DFT results

With PET-OMAD-S (machine-learned potential), we obtain for LiNa2CuSe2 [P-6m2, No. 187] a single-crystal elastic constant C44 of 16.14 GPa.
Calculations on ordered Hf0.2Ti0.8N [I4/m, No. 87] with PET-OMat-S (machine-learned potential) yield a single-crystal elastic constant C44 of 128.0 GPa, a polycrystalline Poisson's ratio ν (Hill average) of 0.267, an isotropic aggregate VP of 7.955 km/s, an isotropic aggregate VS of 4.485 km/s and a ΘD (elastic) of 687.3 K.
With SevenNet-l3i5 (machine-learned potential), we obtain for KTlCl2 [P-3m1, No. 164] a single-crystal elastic constant C44 of 8.29 GPa.
Calculations on ScNbGe4 [I422] with PET-OMat-S (machine-learned potential) yield a single-crystal elastic constant C44 of 59.06 GPa.
Calculations on MgCdZn8O10 [P3m1, No. 156] with MACE-MPA-0 (machine-learned potential) yield a single-crystal elastic constant C44 of 30.16 GPa, a polycrystalline Poisson's ratio ν (Hill average) of 0.364, an isotropic aggregate VP of 5.651 km/s, an isotropic aggregate VS of 2.609 km/s and a ΘD (elastic) of 374.2 K.
With PET-OMat-S (machine-learned potential), we obtain for TbCoAgB2 [I-4m2, No. 119] a single-crystal elastic constant C44 of 82.87 GPa, a polycrystalline Poisson's ratio ν (Hill average) of 0.286, an isotropic aggregate VP of 5.272 km/s, an isotropic aggregate VS of 2.885 km/s and a ΘD (elastic) of 408.6 K.
With MACE-MPA-0 (machine-learned potential), we obtain for DyGaO3 [R3c, No. 161] a single-crystal elastic constant C44 of 59.86 GPa.
Calculations on W [Im-3m] with r²SCAN yield a single-crystal elastic constant C44 of 151.8 GPa, a polycrystalline Poisson's ratio ν (Hill average) of 0.286, an isotropic aggregate VP of 5.283 km/s, an isotropic aggregate VS of 2.892 km/s and a ΘD (elastic) of 381.3 K. In experiments on it, the C44 is 160.7 GPa (single crystal, 298 K), the Poisson's ratio is 0.28 (bulk), the longitudinal speed of sound is 5.18 km/s (ultrasonic), the transverse speed of sound is 2870 m/s (bcc) and the Debye temperature is 310 K (bcc, 298 K).
Calculations on LaSi2NbO8 [I-4m2] with MACE-MPA-0 (machine-learned potential) yield a single-crystal elastic constant C44 of 43.64 GPa, a polycrystalline Poisson's ratio ν (Hill average) of 0.349, an isotropic aggregate VP of 7.077 km/s, an isotropic aggregate VS of 3.412 km/s and a ΘD (elastic) of 495.3 K.
Calculations on ScAlO3 [R3c, No. 161] with SevenNet-l3i5 (machine-learned potential) yield a single-crystal elastic constant C44 of 95.62 GPa, a polycrystalline Poisson's ratio ν (Hill average) of 0.279, an isotropic aggregate VP of 8.885 km/s, an isotropic aggregate VS of 4.921 km/s and a ΘD (elastic) of 756.3 K. In the lab, ScAlO3 (perovskite, Pnma) shows a longitudinal speed of sound of 10.08 km/s (isotropic aggregate) and a transverse speed of sound of 5.72 km/s (isotropic aggregate).
With MACE-MPA-0 (machine-learned potential), we obtain for VNbN [P3m1, No. 156] a single-crystal elastic constant C44 of 28.84 GPa, a polycrystalline Poisson's ratio ν (Hill average) of 0.405, an isotropic aggregate VP of 6.401 km/s, an isotropic aggregate VS of 2.555 km/s and a ΘD (elastic) of 375.9 K.
With PET-OMat-S (machine-learned potential), we obtain for ordered MnSe0.5Te0.5 [P-6m2, No. 187] a single-crystal elastic constant C44 of 21.18 GPa.
Calculations on BiAlSe3 [R3c, No. 161] with MACE-MPA-0 (machine-learned potential) yield a single-crystal elastic constant C44 of 12.15 GPa, a polycrystalline Poisson's ratio ν (Hill average) of 0.367, an isotropic aggregate VP of 3.195 km/s, an isotropic aggregate VS of 1.463 km/s and a ΘD (elastic) of 166.4 K.
With revPBE, we obtain for HfIr3 [Pm-3m] a single-crystal elastic constant C44 of 200.7 GPa, a polycrystalline Poisson's ratio ν (Hill average) of 0.263, an isotropic aggregate VP of 4.860 km/s, an isotropic aggregate VS of 2.755 km/s and a ΘD (elastic) of 363.6 K.
With PBE, we obtain for In3PSb2 [I-4m2, No. 119] (remark: doubtful) a single-crystal elastic constant C44 of 27.52 GPa, a polycrystalline Poisson's ratio ν (Hill average) of 0.283, a Vickers hardness predicted by an empirical model of 3.259 GPa, an isotropic aggregate VP of 3.720 km/s, an isotropic aggregate VS of 2.045 km/s and a ΘD (elastic) of 211.2 K.
With PET-MAD-S 1.6 (machine-learned potential), we obtain for B3NP2 [P3m1] a single-crystal elastic constant C44 of 162.1 GPa, a polycrystalline Poisson's ratio ν (Hill average) of 0.209, a Vickers hardness predicted by an empirical model of 22.14 GPa, an isotropic aggregate VP of 11.42 km/s, an isotropic aggregate VS of 6.927 km/s and a ΘD (elastic) of 1064 K.
Calculations on rock-salt SnP [Fm-3m, No. 225] with PBEsol yield a single-crystal elastic constant C44 of 32.79 GPa, a polycrystalline Poisson's ratio ν (Hill average) of 0.264, an isotropic aggregate VP of 4.968 km/s, an isotropic aggregate VS of 2.812 km/s and a ΘD (elastic) of 337.8 K.
With PBEsol, we obtain for CaGe3Se2S2 [P4/mmm, No. 123] a single-crystal elastic constant C44 of 26.30 GPa.
With PET-MAD-S 1.6 (machine-learned potential), we obtain for wurtzite AlN [P63mc] (on the lattice of GaN) a single-crystal elastic constant C44 of 108.1 GPa, a polycrystalline Poisson's ratio ν (Hill average) of 0.172, an isotropic aggregate VP of 10.09 km/s, an isotropic aggregate VS of 6.349 km/s and a ΘD (elastic) of 925.2 K. In experiments on unstrained AlN (P63mc), the Poisson's ratio is 0.24 (ceramic) and the longitudinal speed of sound is 10.79 km/s (ceramic, average over several tests, plate impact tests). In experiments on unstrained AlN (hexagonal, P63mc), the C44 is 118 GPa (single crystal, 298 K) and the Debye temperature is 950 K (from elastic constants, from polycrystalline elastic constants). In experiments on unstrained AlN (wurtzite, P63mc), the transverse speed of sound is 6333 m/s.
Calculations on fcc Ti with vdW-DF yield a single-crystal elastic constant C44 of 57.14 GPa.
Calculations on BiSbSe2 [P3m1, No. 156] with PET-OMat-S+D3(BJ) (machine-learned potential) yield a single-crystal elastic constant C44 of 24.79 GPa.
With MACE-MPA-0 (machine-learned potential), we obtain for Hf4CrN5 [I4/m, No. 87] a single-crystal elastic constant C44 of 95.71 GPa, a polycrystalline Poisson's ratio ν (Hill average) of 0.302, an isotropic aggregate VP of 5.499 km/s, an isotropic aggregate VS of 2.931 km/s and a ΘD (elastic) of 435.8 K.
Calculations on LiRu2CuO6 [R32, No. 155] with MACE-MPA-0 (machine-learned potential) yield a single-crystal elastic constant C44 of 71.13 GPa, a polycrystalline Poisson's ratio ν (Hill average) of 0.363, an isotropic aggregate VP of 6.510 km/s, an isotropic aggregate VS of 3.021 km/s and a ΘD (elastic) of 466.8 K.
Calculations on Hf3Sn3N8 [R3, No. 146] with PET-OMat-S (machine-learned potential) yield a single-crystal elastic constant C44 of 33.06 GPa, a polycrystalline Poisson's ratio ν (Hill average) of 0.368, an isotropic aggregate VP of 4.793 km/s, an isotropic aggregate VS of 2.192 km/s and a ΘD (elastic) of 294.1 K.
Calculations on Ga2AlBi3 [P63mc] with PET-OMat-S (machine-learned potential) yield a single-crystal elastic constant C44 of 16.62 GPa, a polycrystalline Poisson's ratio ν (Hill average) of 0.272, an isotropic aggregate VP of 3.093 km/s, an isotropic aggregate VS of 1.731 km/s and a ΘD (elastic) of 177.4 K.
With PET-OMat-S (machine-learned potential), we obtain for HfNbN2 [P4/mmm, No. 123] a single-crystal elastic constant C44 of 64.95 GPa, a polycrystalline Poisson's ratio ν (Hill average) of 0.321, an isotropic aggregate VP of 6.181 km/s, an isotropic aggregate VS of 3.175 km/s and a ΘD (elastic) of 471.2 K.
With LDA, we obtain for Ru [Fm-3m, No. 225] a single-crystal elastic constant C44 of 286.2 GPa, a polycrystalline Poisson's ratio ν (Hill average) of 0.251, an isotropic aggregate VP of 7.138 km/s, an isotropic aggregate VS of 4.116 km/s and a ΘD (elastic) of 576.6 K. Experiment gives Ru (P63/mmc) a longitudinal speed of sound of 6.78 km/s (single crystal, 295 K). Experiment gives Ru (hcp, P63/mmc) a Poisson's ratio of 0.251 and a transverse speed of sound of 3.74 km/s. Experiment gives Ru (hexagonal, P63/mmc) a Debye temperature of 600 K.
With PET-MAD-S 1.6+D3(BJ) (machine-learned potential), we obtain for trigonal Te [P3121, No. 152] a single-crystal elastic constant C44 of 27.64 GPa, a polycrystalline Poisson's ratio ν (Hill average) of 0.312, an isotropic aggregate VP of 2.377 km/s, an isotropic aggregate VS of 1.243 km/s and a ΘD (elastic) of 126.7 K. As measured, Te (P3121) has a C44 of 30.94 GPa (trigonal, single crystal, 298 K), a Poisson's ratio of 0.33 (hexagonal), a longitudinal speed of sound of 2610 m/s (hexagonal, 293 K), a transverse speed of sound of 1.41 km/s (polycrystal, 98% dense, ultrasonic pulse-echo) and a Debye temperature of 153 K (low-temperature value).
With bond-order (force field), we obtain for ordered Cd0.5Zn0.5Te [P3m1, No. 156] a single-crystal elastic constant C44 of 21.16 GPa, a polycrystalline Poisson's ratio ν (Hill average) of 0.315, an isotropic aggregate VP of 3.478 km/s, an isotropic aggregate VS of 1.809 km/s and a ΘD (elastic) of 192.4 K.
With MACE-MPA-0+D3(BJ) (machine-learned potential), we obtain for BaSrOTe [P4/mmm, No. 123] a single-crystal elastic constant C44 of 18.15 GPa, a polycrystalline Poisson's ratio ν (Hill average) of 0.226, an isotropic aggregate VP of 3.966 km/s, an isotropic aggregate VS of 2.361 km/s and a ΘD (elastic) of 248.0 K.
Calculations on HfMoCO [P3m1, No. 156] with PET-OMAD-S (machine-learned potential) yield a single-crystal elastic constant C44 of 49.79 GPa, a polycrystalline Poisson's ratio ν (Hill average) of 0.335, an isotropic aggregate VP of 5.654 km/s, an isotropic aggregate VS of 2.819 km/s and a ΘD (elastic) of 421.6 K.
Calculations on LaNdFeO4 [I4mm, No. 107] with SevenNet-0 (machine-learned potential) yield a single-crystal elastic constant C44 of 32.86 GPa, a polycrystalline Poisson's ratio ν (Hill average) of 0.332, an isotropic aggregate VP of 5.573 km/s, an isotropic aggregate VS of 2.798 km/s and a ΘD (elastic) of 381.4 K.